Compound; Symmetry; System; Theory; Remark; Result; experimental value
ordered Hf0.5Ti0.5O2; #47; -; LDA; -; calculated band gap 1.81 eV; Hf0.5Ti0.5O2 (orthorhombic, Pbcn): optical gap 3.42 eV (nanostructure, nanocrystalline sputtered film, allowed indirect transition, optical transmission)
Hg3AsSe4I; #186; pressure: 3 GPa; HSE06@PBE; -; calculated smallest direct gap 2.102 eV; -
hexagonal LaCl3; P63/m; -0.8% biaxial strain in the (0001) plane; PBEsol; -; "energy relative to the unstrained cell 0.618 meV/atom; mean in-plane stress, positive in tension -0.374 GPa"; -
InBi; Fm-3m; -; RPBE; -; volume 32.7 Å³ per atom; InBi (P4/nmm): volume 29.88 Å³/atom (diffraction)
1T-palladium diselenide; #164; pressure: 3 GPa; PBEsol; -; volume 18.5 Å³ per atom; PdSe2 (Pbca) at ambient pressure: volume 21.20 Å³/atom (diffraction)
lithium metagermanate; #36; +1% equibiaxial strain in (010); PBE; -; volume 11.2 Å³ per atom; unstrained Li2GeO3 (Cmc21): volume 10.66 Å³/atom (diffraction)
PdHf2; Fm-3m; on the lattice of PdAl2; PBEsol; -; calculated band gap 0.00 eV; -
PtPdSe4; P21/c; -; rev-vdW-DF2; doubtful: the gap is so narrow that the bands may be crossed or inverted; calculated smallest direct gap 0.426 eV; -
NaCl-type mercuric sulfide; -; relaxed from R3m; rev-vdW-DF2; -; volume 21.2 Å³ per atom; HgS (F-43m): volume 25.05 Å³/atom (diffraction)
AuTlAsCl; P3m1; -; rev-vdW-DF2; -; volume 31.1 Å³ per atom; -
CsSi; I41/acd; +2.25% biaxial strain in the (100) plane; PBE; -; hole mass (harmonic mean over directions) 1.205 m_e; -
SrCaPb2O6; #123; -; revTPSS; doubtful; density of states within about 0.2 eV of the Fermi level 0.072 states/eV per atom; -
WMoS2Se2; Cm; -; PBE+D3(BJ); doubtful; electron effective mass 0.59 electron masses; -
Ag2BiSn; #187; -; LDA; -; calculated band gap 0.00 eV; -
B1 lithium hydride; -; -; PBEsol; without LO-TO splitting; highest zone-center phonon 629 cm⁻¹; highest zone-centre phonon 590.4 cm⁻¹ (zone-centre TO phonon)
Al3B5As8; Pm; at 4 GPa; rev-vdW-DF2; -; "lattice constant a 8.376 Å; lattice constant b 3.442 Å; lattice constant c 8.908 Å; density 4.754 g/cm³; mean distance to the nearest neighbour 2.060 Å; shortest distance from B to its first shell of neighbours 1.714 Å"; -